Calculated properties

At the GGA-PBEsol level, InAlN2 (#122) shows a formation energy of -0.71 eV/atom.

According to GGA-PBEsol, Pt2NBr (#115) has a ρ of 12.45 g cm⁻³, an avg. NN distance rNN of 2.158 Å and a unit-cell edge length a of 3.106 Å.

At the AM05 level, Mg5S3Se2 (Cm) (remark: doubtful) shows a hole effective mass (harmonic mean over directions) of 0.964 m₀.

According to PBE+D3(BJ), VSnS4 (#10) (remark: not the ground state) has a ρ of 4.236 g cm⁻³, an avg. NN distance rNN of 2.412 Å, a unit-cell edge length a of 5.409 Å, a unit-cell parameter b of 3.439 Å, a lattice constant c of 6.279 Å and a lattice angle β of the conventional cell of 90.60 degrees.

At the PET-OMat-S+D3(BJ) (machine-learned potential) level, alpha-PbO2-type tin dioxide shows an average volume per atom of 12.2 A^3/atom. Experiment gives SnO2 (P42/mnm) a volume of 11.92 Å³/atom (diffraction).

According to r²SCAN, zinc-blende SiGe (#216) (-2.25% biaxial strain in the (001) plane) has an E_strained − E_unstrained of 11.87 meV/atom and an avg. in-plane stress (+ = tension) of -3.930 GPa.

At the GGA-PBEsol level, Cd2HfSnO6 (P4/m) shows a ρ of 8.220 g cm⁻³, an avg. NN distance rNN of 2.108 Å, a unit-cell edge length a of 5.574 Å, a lattice constant c of 4.018 Å and a ⟨d⟩ from the Cd site to its 8 NNs of 2.598 Å.

At the PET-OMAD-S+D3(BJ) (machine-learned potential) level, MgHg3Sn2Se8 (#5) (remark: without LO-TO splitting) shows a highest optical phonon frequency at Γ of 303 cm-1.

According to r²SCAN, Sb2RuFeO6 (#12) has a near-Fermi-level density of states (DOS, window half-width ≈ 0.2 eV) of 0.337 states/eV per atom, a spin polarization around the Fermi energy of -83.99 % and a largest local magnetic moment (spin contribution) of 3.876 Bohr magnetons.

According to MACE-MPA-0 (machine-learned potential), VMoN2 (#187) (+2% biaxial strain in the (0001) plane, other dimensions held) has a lowest q = 0 optical phonon frequency ν_opt (minus sign if imaginary) of 84.54 cm-1.

At the GGA-PBE level, Co3Pd (P-6m2) shows a net magnetic moment μ of 1.38 Bohr magnetons per atom.

According to MACE-MPA-0 (machine-learned potential), PbZn5S3Se3 (#156) (remark: without LO-TO splitting) has a highest optical phonon frequency at Γ of 311 cm-1.